SevenNet-0 (machine-learned potential) gives Na4TiO4 [P-1] a formation energy of -2.16 eV atom⁻¹.

In the lab, LaFeO3 (Pnma) shows a formation enthalpy of -1374 kJ/mol, or -2.848 eV/atom (298 K). GGA-PBEsol predicts that LaFeO3 [R-3c] has a formation energy of -2.50 eV atom⁻¹.

In the lab, SnS (Pnma) shows a formation enthalpy of -101 kJ/mol (orthorhombic). MACE-MPA-0 (machine-learned potential) predicts that alpha-SnS has a formation energy of -0.46 eV atom⁻¹.

r²SCAN predicts that Cd2MgZn3O6 [P1] has a formation energy of -1.68 eV atom⁻¹.

GGA-PBE gives TiAlO₃ [R3c] a formation energy of -2.81 eV atom⁻¹.

MACE-MPA-0 (machine-learned potential) predicts that orthorhombic ZrGe$_2$O$_6$ [C222, no. 21] has a formation energy of -2.24 eV atom⁻¹.

rVV10 predicts that an isolated sheet of monoclinic MnPSe$_3$ [C2/m, no. 12] (1 layer) (remark: not the ground state) has a formation energy of -0.11 eV atom⁻¹.

In the lab, Be3B2O6 (phase not stated) shows a formation enthalpy of -3105 kJ/mol, or -2.926 eV/atom (298 K). GGA-PBEsol gives tetragonal Be$_3$B$_2$O$_6$ [P4$_2$/mnm, no. 136] a formation energy of -2.45 eV atom⁻¹.

PBE+D3 predicts that trigonal Cu$_2$InAlO$_4$ [P$\bar{3}$m1, no. 164] (remark: doubtful: it includes the strain energy of another functional's geometry) has a formation energy of -1.48 eV atom⁻¹.

DFT-LDA gives monoclinic Hf$_5$WMo$_2$N$_8$ [Pm, no. 6] a formation energy of -1.48 eV atom⁻¹.

When AuZn (Pm-3m) is measured, the formation enthalpy is -46.1 kJ/mol (298 K). SevenNet-l3i5 (machine-learned potential) predicts that hexagonal AuZn [P6$_3$/mmc, no. 194] has a formation energy of -0.19 eV atom⁻¹.

PW91 gives monoclinic ordered Ge$_{0.9}$Sn$_{0.05}$Si$_{0.05}$ [Cm, no. 8] (remark: doubtful: it includes the strain energy of another functional's geometry) a formation energy of 0.05 eV atom⁻¹.

rev-vdW-DF2 predicts that an isolated sheet of monoclinic ordered MoSe$_{1.4}$Te$_{0.6}$ [Cm, no. 8] (1 layer) (remark: doubtful: it includes the strain energy of another functional's geometry) has a formation energy of -0.40 eV atom⁻¹.

GGA-PBE gives orthorhombic ordered Sn$_{0.5}$Si$_{0.5}$O$_2$ [Pmn2$_1$, no. 31] a formation energy of -1.96 eV atom⁻¹.

GGA-PBE predicts that WMoO4 [Cm] (remark: doubtful: it includes the strain energy of another functional's geometry) has a formation energy of -1.91 eV atom⁻¹.

When LiO (P63/mmc) is measured, the formation enthalpy is -634.3 kJ/mol for Li2O2, or -1.644 eV/atom (298.15 K). GGA-PBE predicts that hexagonal LiO has a formation energy of -1.44 eV atom⁻¹.